1. MgPd5Zn2 [I4/mmm], (100) surface, 10.2 Å film: vdW-DF-C09 electronic DOS in a window of about ±0.2 eV centered on the Fermi energy 0.212 states/eV per atom
2. CsCr5S8 [C2/m], Cl substituting for S (site 1 of 4), 1 in 16: r²SCAN (remark: not the ground state) length of lattice vector a 18.15 Å, unit cell dimension b 3.521 Å, unit cell dimension c 8.862 Å, doped-site bond distance d_avg, averaged over the 4 nearest neighbours 2.542 Å, lattice volume change on a per-atom basis 0.960 %
3. Rb2CdSnCl6 (10-10) [R-3], 6.6 Å film: TASK ionisation energy 5.83 eV
4. Ca2Pd3AuSi4 [P-4m2], neutral palladium-on-calcium antisite (Pd(Ca)), 30-atom cell: r²SCAN electronic DOS in a window of about ±0.4 eV centered on the Fermi energy 0.419 states/eV per atom
5. PdAu8 [I4/mmm]: PBEsol bulk modulus B 179 GPa
6. KTaN2 [I-42d]: PBEsol conduction-band effective mass 0.58 m_e
7. BaHfN2 [P4/nmm], silicon atom occupying a nitrogen lattice site (Si(N)) (6-fold site), 1 in 16: mTASK total spin magnetic moment of the cell 0.999 μB, largest on-site spin moment 0.243 μB
8. AgAu7CuSn2 [Cm]: PBEsol formation enthalpy -0.05 eV atom⁻¹
9. RaRhF6 (11-20) [R-3m], 7.6 Å film: r²SCAN EA 6.70 eV
10. Y2IrIn (110) [P4/mmm], 7.3 Å film: r2SCAN+SOC (remark: doubtful: it includes the strain energy of another functional's geometry) E_surf 1.13 J m-2
11. CTa2, (11-20) film, about 8 Å thick, with Sc for the outermost Ta: LDA electron work function 3.07 eV
12. PdNi3GeSi3 [R3], Ag substituting for Pd, 1 in 4: r²SCAN electronic DOS in a window of about ±0.4 eV centered on the Fermi energy 0.390 states/eV per atom
13. LiMnAs [P4/nmm], neutral arsenic monovacancy (V(As)), 24-atom cell, from the pure elements: SevenNet-l3i5 (machine-learned potential) formation energy E_f 2.35 eV
14. PtNi2Si4 [R-3m], (11-20) surface, 5.5 Å film: PBEsol E_surf 1.74 J m-2
15. ZrGeSeTe3 [Cmc21], sheet, 2 layers: r2SCAN+D3(BJ) EA 3.99 eV
16. Zn3Ta2O8 [C2/c], Lu substituting for Ta, 1 in 4: HSE06 (remark: doubtful: the cell isn't fully relaxed) computed maximum gap around the Fermi energy 2.953 eV, computed highest occupied to lowest unoccupied eigenvalue gap 1.710 eV, total spin magnetic moment of the cell 2 μB, largest on-site spin moment 0.842 μB; vs measured: undoped Zn3Ta2O8 (C2/c): band gap 4.5 eV (powder, UV-Vis diffuse reflectance)
17. La3Te4 [I-43d], I substituting for Te, 1 in 16: r2SCAN+SOC (remark: doubtful: it includes the strain energy of another functional's geometry) ΔE_sub 0.81 eV
18. CuAu5Sn4 [I4]: PBEsol formation enthalpy -0.13 eV atom⁻¹
19. cubic BAs [F-43m], (110) surface, 22.0 Å film: PET-OMAD-S (machine-learned potential) E_surf 1.62 J m-2
20. GaAl3N3P [Cm], tin atom occupying a gallium lattice site (Sn(Ga)), 1 in 4: r²SCAN (remark: doubtful) ΔE_sub 1.31 eV
21. Pt4SSe5Te2 [P3m1]: MS1 electronic DOS in a window of about ±0.4 eV centered on the Fermi energy 0.293 states/eV per atom
22. Hf2Se3 [R-3]: r²SCAN formation enthalpy -1.44 eV atom⁻¹
23. Fe2PdAl2B2 [Cmmm]: r2SCAN+rVV10 (remark: doubtful: it includes the strain energy of another functional's geometry) formation enthalpy -0.46 eV atom⁻¹
24. ZrGe2O6 [P-31m]: rigid-ion Morse (force field) average volume per atom 10.4 Å^3/atom